Calculated properties

| compound | symmetry | system | experiment | functional | remark | result |
|---|---|---|---|---|---|---|
| LiScBr4 | Cmmm | - | - | DFT-r2SCAN | doubtful | electron effective mass 1.52 electron masses |
| Pt | Fm-3m | - | volume 15.09 Å³/atom (diffraction) | TPSS | - | volume 15.3 Å³ per atom |
| Re2WMoO12 | P4mm | - | - | DFT-PBEsol | - | density of states within about 0.4 eV of the Fermi level 0.158 states/eV per atom |
| ScMn5Sn2C2 | I4/mmm | - | - | DFT-PBE | - | formation energy -0.07 eV per atom |
| NiSi (nickel monosilicide) | Pmmn | +2.4% [010] uniaxial strain | - | PET-OMat-S (machine-learned potential) | - | energy relative to the unstrained cell 1.609 meV/atom; uniaxial stress, positive in tension 1.396 GPa |
| SrHfMn2Ga10 | Pmmm | (001) biaxial strain, ε = +2.4% | - | MACE-MPA-0 (machine-learned potential) | - | volume 18.9 Å³ per atom |
| Fe2PtPd | P4/mmm | FM state | - | DFT-PBE | - | magnetic moment 1.64 μB per atom |
| Hf4S5Te3 | Pm | +3% uniaxial strain along [010] | - | rev-vdW-DF2 | - | calculated band gap 0.00 eV |
| MnSb2Se2Te2 | - | sheet | - | DFT-r2SCAN | - | electron effective mass 0.12 electron masses |
| Sr2ScTaO6 | C2/c | - | - | DFT-PBE | - | calculated band gap 3.52 eV |
| CsAgO | Cmcm | - | - | DFT-PBE | doubtful: it includes the strain energy of another functional's geometry | formation energy -0.74 eV per atom |
| KLiTaNbO6 | C2 | - | - | DFT-PBE | without LO-TO splitting | highest zone-center phonon 749 cm⁻¹ |
| quartz-type boron orthophosphate | - | - | - | DFT-PBEsol | - | static dielectric constant 5.8 |
| SnGa2Te4 | I-4m2 | at a pressure of 4 GPa | - | PET-MAD-S 1.6 (machine-learned potential) | - | volume 27.2 Å³ per atom |
| thortveitite-type indium digermanate | - | - | a = 6.647, b = 8.773, c = 4.918 Å (300 K, X-ray diffraction, on the paper's own axes) | DFT-PBE | - | lattice constant a 6.764 Å; lattice constant b 8.972 Å; lattice constant c 5.009 Å; density 5.448 g/cm³; mean distance to the nearest neighbour 1.838 Å; β of the conventional cell 102.5 ° |
| half-Heusler NbCoSb | - | (001) biaxial strain, ε_∥ = +2.4%, ε_⊥ = 0 | - | DFT-PBEsol | - | lowest optical phonon at the zone centre (negative if imaginary) 171.0 cm⁻¹ |
| Sb2SeTe2 | - | nanosheet, uniaxial strain ε_xx = +1%, x ∥ shortest lattice vector | - | HSE06@PBE | - | ionization energy 5.22 eV |
| phenacite-type germanium(IV) nitride | - | (0001) biaxial strain, ε = +3% | Ge3N4 (amorphous): static permittivity 8 (CVD film) | DFT-PBE | doubtful | static dielectric constant 10.6 |
| tetragonal strontium magnesium tungstate | - | (001) biaxial strain, ε = -2.4% | unstrained Sr2MgWO6 (I4/m): optical gap 3.6 eV (onset of absorption, approximate) | PBE0@PBE | - | calculated smallest direct gap 5.603 eV |
| LaGaGe | P-6m2 | - | - | PET-OMat-S (machine-learned potential) | - | volume 23.6 Å³ per atom |
| ZnAl2GeO6 | P-6m2 | - | - | r2SCAN+D3(BJ) | - | density of states within about 0.2 eV of the Fermi level 0.070 states/eV per atom |
| WMoSeS2Te | - | nanosheet, uniaxial Δa/a_0 = +1.6% at fixed transverse dimensions, with a the shortest lattice vector | - | Stillinger-Weber (force field) | - | energy relative to the unstrained cell 2.402 meV/atom; uniaxial stress, positive in tension 1.521 N/m |
| VSnTe4 | P-3m1 | - | - | DFT (LDA) | - | density of states within about 0.2 eV of the Fermi level 0.762 states/eV per atom; spin polarisation near the Fermi level 54.47 %; largest spin moment on one atom 1.487 μB |
| Co2Ag3Ru | P2/m | - | - | DFT-PBEsol | - | density of states within about 0.2 eV of the Fermi level 1.078 states/eV per atom; spin polarisation near the Fermi level -55.51 %; largest spin moment on one atom 1.634 μB |